{"formula": "NbMoSSe₃", "sg": "P3m1, No. 156", "case": "-1% uniaxial strain parallel to [1-100]", "xc": "PBE+D3(BJ)", "a-axis length [Å]": 3.289, "c-axis lattice parameter [Å]": 12.46, "density [g/cc]": 6.470, "average nearest-neighbor distance [Å]": 2.511, "shortest center-to-vertex distance in the Se coordination polyhedron [Å]": 2.535, "first-shell Se bond distance (max.) [Å]": 2.573}
{"formula": "BaCo₉As₃P₂", "sg": "P6₃/mmc, No. 194", "xc": "GGA-PBE", "a-axis length [Å]": 6.850, "c-axis lattice parameter [Å]": 10.20}
{"formula": "K3TaNb2O9", "sg": "P4mm", "xc": "GGA-PBEsol", "a-axis length [Å]": 3.978, "c-axis lattice parameter [Å]": 12.08, "density [g/cc]": 5.453, "average nearest-neighbor distance [Å]": 2.111, "shortest center-to-vertex distance in the O coordination polyhedron [Å]": 1.891, "first-shell O bond distance (max.) [Å]": 2.135}
{"formula": "rutile tin dioxide", "sg": "P4₂/mnm, No. 136", "case": "-1% uniaxial strain parallel to [001]", "xc": "GGA-PBEsol", "a-axis length [Å]": 4.791, "c-axis lattice parameter [Å]": 3.184, "density [g/cc]": 6.848, "average nearest-neighbor distance [Å]": 2.065, "shortest center-to-vertex distance in the O coordination polyhedron [Å]": 2.065, "first-shell O bond distance (max.) [Å]": 2.072, "observed": "unstrained SnO2 (cassiterite, P42/mnm): density 7 g/cm³ (synthetic); unstrained SnO2 (rutile (cassiterite), P42/mnm): a = 4.738 Å (ceramic, X-ray diffraction)"}
{"formula": "arsenic triselenide", "sg": "C2/m, No. 12", "case": "ε_biax = +1.5% in the (100) plane", "xc": "PBE+D3(BJ)", "a-axis length [Å]": 13.14, "lattice parameter b [Å]": 3.805, "c-axis lattice parameter [Å]": 9.417, "density [g/cc]": 5.495, "average nearest-neighbor distance [Å]": 2.538, "shortest center-to-vertex distance in the Se coordination polyhedron [Å]": 2.460, "observed": "As2Se3 (C2/m): a = 13.37, b = 3.73, c = 9.31 Å (powder, diffraction, on the paper's own axes); unstrained As2Se3 (amorphous): density 4.56 g/cm³"}
{"formula": "HfZrTi2O8", "sg": "Amm2", "xc": "GGA-PBE", "a-axis length [Å]": 3.512, "lattice parameter b [Å]": 7.012, "c-axis lattice parameter [Å]": 10.55, "density [g/cc]": 6.308, "average nearest-neighbor distance [Å]": 1.985}
{"formula": "CuRh2O4", "sg": "Fd-3m", "case": "at 6 GPa", "xc": "GGA-PBEsol", "a-axis length [Å]": 8.395, "density [g/cc]": 7.484, "average nearest-neighbor distance [Å]": 1.978, "shortest center-to-vertex distance in the Cu coordination polyhedron [Å]": 1.962, "first-shell Cu bond distance (max.) [Å]": 1.962, "volume change [%]": -2.937}
{"formula": "barium iron niobate", "sg": "P4/mmm, No. 123", "case": "ε_biax = -1% in the (001) plane", "xc": "GGA-PBEsol", "a-axis length [Å]": 3.954, "c-axis lattice parameter [Å]": 8.348, "density [g/cc]": 6.609, "average nearest-neighbor distance [Å]": 2.130, "shortest center-to-vertex distance in the Nb coordination polyhedron [Å]": 1.969, "first-shell Nb bond distance (max.) [Å]": 1.977}
{"formula": "ordered In₀.₅Ga₀.₅P₀.₅Sb₀.₅", "sg": "Pmm2, No. 25", "xc": "GGA-PBE", "a-axis length [Å]": 4.254, "lattice parameter b [Å]": 4.314, "c-axis lattice parameter [Å]": 6.129, "density [g/cc]": 4.980, "average nearest-neighbor distance [Å]": 2.559}
{"formula": "germanium dioxide", "sg": "C2/c, No. 15", "xc": "GGA-PBE", "a-axis length [Å]": 9.225, "lattice parameter b [Å]": 5.074, "c-axis lattice parameter [Å]": 9.288, "density [g/cc]": 3.481, "average nearest-neighbor distance [Å]": 1.753, "∠(a, c) of the conventional cell [deg]": 113.3, "observed": "GeO2 (phase not stated): density 4.228 g/cm³ (given as specific gravity)"}
{"formula": "ScPb₂TaO₆", "sg": "Pmm2, No. 25", "xc": "GGA-PBE", "a-axis length [Å]": 4.046, "lattice parameter b [Å]": 8.197, "c-axis lattice parameter [Å]": 4.280, "density [g/cc]": 8.614, "average nearest-neighbor distance [Å]": 2.061}
{"formula": "RhCuAl₄", "sg": "I422, No. 97", "case": "+1% uniaxial strain parallel to [001]", "xc": "GGA-PBEsol", "a-axis length [Å]": 5.982, "c-axis lattice parameter [Å]": 5.040, "density [g/cc]": 5.051, "average nearest-neighbor distance [Å]": 2.550, "shortest center-to-vertex distance in the Al coordination polyhedron [Å]": 2.566, "first-shell Al bond distance (max.) [Å]": 3.199}
{"formula": "VTaO₄", "sg": "Cmmm, No. 65", "case": "-1.2% uniaxial strain parallel to [001]", "xc": "GGA-PBE", "a-axis length [Å]": 6.639, "lattice parameter b [Å]": 6.770, "c-axis lattice parameter [Å]": 2.999, "density [g/cc]": 7.290, "average nearest-neighbor distance [Å]": 2.001, "shortest center-to-vertex distance in the V coordination polyhedron [Å]": 1.998}
{"formula": "Zr₂AlC MAX phase", "sg": "P6₃/mmc, No. 194", "xc": "r²SCAN", "a-axis length [Å]": 3.319, "c-axis lattice parameter [Å]": 14.59, "density [g/cc]": 5.285, "average nearest-neighbor distance [Å]": 2.486, "shortest center-to-vertex distance in the Zr coordination polyhedron [Å]": 2.296, "first-shell Zr bond distance (max.) [Å]": 2.296, "observed": "a = 3.32, c = 14.56 Å, density 5.3 g/cm³ (theoretical density from lattice parameters)"}
{"formula": "Hf3Nb3CrN7", "sg": "Cm", "case": "+1.5% biaxial strain in the (010) plane", "xc": "DFT-LDA", "a-axis length [Å]": 10.39, "lattice parameter b [Å]": 3.083, "c-axis lattice parameter [Å]": 9.395, "density [g/cc]": 10.68, "average nearest-neighbor distance [Å]": 2.121, "shortest center-to-vertex distance in the Cr coordination polyhedron [Å]": 1.978}
{"formula": "GdPr₂Ni₆Zn₉", "sg": "P6/mmm, No. 191", "xc": "PBE+U", "a-axis length [Å]": 8.965, "c-axis lattice parameter [Å]": 4.182}
{"formula": "NaTlZn₂F₆", "sg": "Pmm2, No. 25", "case": "pressurized to 2.5 GPa", "xc": "GGA-PBEsol", "a-axis length [Å]": 4.018, "lattice parameter b [Å]": 8.031, "c-axis lattice parameter [Å]": 4.029, "density [g/cc]": 6.030, "average nearest-neighbor distance [Å]": 2.130, "shortest center-to-vertex distance in the Tl coordination polyhedron [Å]": 2.835}
{"formula": "TaW3GeSi7", "sg": "Cm", "xc": "r²SCAN", "a-axis length [Å]": 8.565, "lattice parameter b [Å]": 3.234, "c-axis lattice parameter [Å]": 12.56, "density [g/cc]": 9.995, "average nearest-neighbor distance [Å]": 2.617, "∠(a, c) of the conventional cell [deg]": 106.9}
{"formula": "CdZn2O3", "sg": "Cm", "case": "+0.75% uniaxial strain along [100]", "xc": "GGA-PBE", "a-axis length [Å]": 12.58, "lattice parameter b [Å]": 3.371, "c-axis lattice parameter [Å]": 8.027, "density [g/cc]": 5.857, "average nearest-neighbor distance [Å]": 2.032, "shortest center-to-vertex distance in the O coordination polyhedron [Å]": 1.965}
{"formula": "ordered Ge₁.₅Si₁.₅N₄", "sg": "Pm, No. 6", "case": "ε_biax = +2% in the (100) plane", "xc": "GGA-PBE", "a-axis length [Å]": 7.841, "lattice parameter b [Å]": 3.085, "c-axis lattice parameter [Å]": 8.081, "density [g/cc]": 4.087, "average nearest-neighbor distance [Å]": 1.790, "shortest center-to-vertex distance in the Ge coordination polyhedron [Å]": 1.846}
{"formula": "CuAuO₂", "sg": "R-3m, No. 166", "xc": "GGA-PBE", "a-axis length [Å]": 3.048, "c-axis lattice parameter [Å]": 18.25, "density [g/cc]": 9.919, "average nearest-neighbor distance [Å]": 2.025, "shortest center-to-vertex distance in the O coordination polyhedron [Å]": 2.022, "first-shell O bond distance (max.) [Å]": 2.034}
{"formula": "HfZr₄V₂N₇", "sg": "Cm, No. 8", "case": "ε_biax = -2% in the (001) plane", "xc": "GGA-PBEsol", "a-axis length [Å]": 10.16, "lattice parameter b [Å]": 3.066, "c-axis lattice parameter [Å]": 9.530, "density [g/cc]": 8.348, "average nearest-neighbor distance [Å]": 2.129, "shortest center-to-vertex distance in the Hf coordination polyhedron [Å]": 2.158}
{"formula": "Fe₃Co₃Ga₂C", "sg": "P4mm, No. 99", "case": "pressurized to 1.5 GPa", "xc": "GGA-PBE", "a-axis length [Å]": 3.741, "c-axis lattice parameter [Å]": 7.125, "density [g/cc]": 8.254, "average nearest-neighbor distance [Å]": 2.171, "shortest center-to-vertex distance in the Ga coordination polyhedron [Å]": 2.561, "first-shell Ga bond distance (max.) [Å]": 2.650}
{"formula": "Ge2As2Te5", "sg": "P-3m1", "xc": "rev-vdW-DF2", "a-axis length [Å]": 4.150, "c-axis lattice parameter [Å]": 16.65, "density [g/cc]": 6.240, "average nearest-neighbor distance [Å]": 2.916, "shortest center-to-vertex distance in the Ge coordination polyhedron [Å]": 2.958, "first-shell Ge bond distance (max.) [Å]": 2.982, "observed": "a = 4.084, c = 17.01 Å (trigonal), density 6.3 g/cm³ (trigonal, X-ray density)"}
{"formula": "TiTaW₂Mo₄", "sg": "P4/mmm, No. 123", "xc": "GGA-PBEsol", "a-axis length [Å]": 4.456, "c-axis lattice parameter [Å]": 6.291, "density [g/cc]": 13.03, "average nearest-neighbor distance [Å]": 2.724, "shortest center-to-vertex distance in the Mo coordination polyhedron [Å]": 2.721, "first-shell Mo bond distance (max.) [Å]": 2.733}
{"formula": "Pb3S2Te", "sg": "I4/mmm", "case": "-1% uniaxial strain along [001]", "xc": "DFT-LDA", "a-axis length [Å]": 4.285, "c-axis lattice parameter [Å]": 17.84, "density [g/cc]": 8.246, "average nearest-neighbor distance [Å]": 2.895, "shortest center-to-vertex distance in the Pb coordination polyhedron [Å]": 2.847, "first-shell Pb bond distance (max.) [Å]": 3.119}
{"formula": "HfWTi₂O₈", "sg": "Pmm2, No. 25", "case": "ε_biax = +0.75% in the (001) plane", "xc": "GGA-PBEsol", "a-axis length [Å]": 3.990, "lattice parameter b [Å]": 6.429, "c-axis lattice parameter [Å]": 8.116, "density [g/cc]": 4.675, "average nearest-neighbor distance [Å]": 1.883, "shortest center-to-vertex distance in the Ti coordination polyhedron [Å]": 1.786}
{"formula": "AuCu₃Sn₄", "sg": "C2/m, No. 12", "case": "ε_biax = +1.6% in the (001) plane", "xc": "GGA-PBEsol", "a-axis length [Å]": 12.69, "lattice parameter b [Å]": 4.260, "c-axis lattice parameter [Å]": 7.184, "density [g/cc]": 9.088, "average nearest-neighbor distance [Å]": 2.611, "shortest center-to-vertex distance in the Cu coordination polyhedron [Å]": 2.514}
{"formula": "Sn₂Ge₅Si₅", "sg": "P1, No. 1", "xc": "r²SCAN", "a-axis length [Å]": 4.041, "lattice parameter b [Å]": 8.111, "c-axis lattice parameter [Å]": 9.044, "density [g/cc]": 4.380, "average nearest-neighbor distance [Å]": 2.444, "shortest center-to-vertex distance in the Ge coordination polyhedron [Å]": 2.402}
{"formula": "Ni₅Al₃", "sg": "Cmmm, No. 65", "case": "ε_biax = -3% in the (001) plane", "xc": "GGA-PBEsol", "a-axis length [Å]": 6.383, "lattice parameter b [Å]": 7.167, "c-axis lattice parameter [Å]": 3.827, "density [g/cc]": 7.101, "average nearest-neighbor distance [Å]": 2.383, "shortest center-to-vertex distance in the Ni coordination polyhedron [Å]": 2.368, "observed": "unstrained Ni5Al3 (Cmmm): density 6.7 g/cm³"}
{"formula": "TaNb₂N₃", "sg": "Immm, No. 71", "xc": "GGA-PBEsol", "a-axis length [Å]": 3.097, "lattice parameter b [Å]": 4.377, "c-axis lattice parameter [Å]": 9.307, "density [g/cc]": 10.76, "average nearest-neighbor distance [Å]": 2.168}
{"formula": "LuRuB", "sg": "P-62m", "case": "+1% biaxial strain in the (0001) plane", "xc": "GGA-PBEsol", "a-axis length [Å]": 6.621, "c-axis lattice parameter [Å]": 3.276, "density [g/cc]": 11.49, "average nearest-neighbor distance [Å]": 2.462, "shortest center-to-vertex distance in the Ru coordination polyhedron [Å]": 2.308, "first-shell Ru bond distance (max.) [Å]": 2.883}